First-principles data

rock-salt ScSb; DFT (r2SCAN); electron-phonon coupling constant λ: 0.096; 300 K electron mean free path: 30.87 nm
cubic perovskite YRh₃B; DFT (PBEsol); electron-phonon coupling constant λ: 0.249; 300 K electron mean free path: 7.308 nm
L12 ScPt₃ [No. 221]; DFT (PBEsol); electron-phonon coupling constant λ: 0.292; 300 K electron mean free path: 9.187 nm
NbZn2 [Fd-3m], on the lattice of ZrZn2; DFT (r2SCAN); electron-phonon coupling constant λ: 0.425; 300 K electron mean free path: 4.747 nm
B1 InSe; DFT (PBEsol); electron-phonon coupling constant λ: 1.242; 300 K electron mean free path: 2.898 nm
C15 LaRh₂, on the lattice of LaPt2; DFT (PBEsol); electron-phonon coupling constant λ: 0.329; 300 K electron mean free path: 5.666 nm
B2 HfRu [No. 221]; DFT (r2SCAN); electron-phonon coupling constant λ: 0.104; 300 K electron mean free path: 51.97 nm
Pt; DFT (r2SCAN); electron-phonon coupling constant λ: 0.688; 300 K electron mean free path: 5.075 nm [lab value: electron–phonon coupling constant = 0.6 (empirical, from tunnelling, Tc and specific heat)]
rock-salt LaTe [No. 225]; DFT (PBEsol); electron-phonon coupling constant λ: 0.412; 300 K electron mean free path: 5.993 nm
Pd, at 5 GPa; DFT (r2SCAN); electron-phonon coupling constant λ: 0.371; 300 K electron mean free path: 8.418 nm
fluorite-type LuH₂ [No. 225]; DFT (r2SCAN); electron-phonon coupling constant λ: 0.335; 300 K electron mean free path: 10.01 nm
fcc ScH₂; DFT (r2SCAN); electron-phonon coupling constant λ: 0.317; 300 K electron mean free path: 8.629 nm
B2 ScCu [Pm-3m]; DFT (r2SCAN); electron-phonon coupling constant λ: 0.444; 300 K electron mean free path: 4.532 nm
LaB₆ [No. 221]; DFT (r2SCAN); electron-phonon coupling constant λ: 0.224; 300 K electron mean free path: 23.95 nm [lab value: electron–phonon coupling constant = 0.33 (by McMillan's formula, from superconducting transition temperature)]
TaW [No. 221], 1 + 1 superlattice; DFT (PBEsol); electron-phonon coupling constant λ: 0.406; 300 K electron mean free path: 12.54 nm
Cr3Si-type Nb₃Sb; DFT (r2SCAN) (remark: doubtful); electron-phonon coupling constant λ: 0.372; 300 K electron mean free path: 5.266 nm [lab value: electron–phonon coupling constant = 0.3 (polycrystal, by McMillan's formula, McMillan equation)]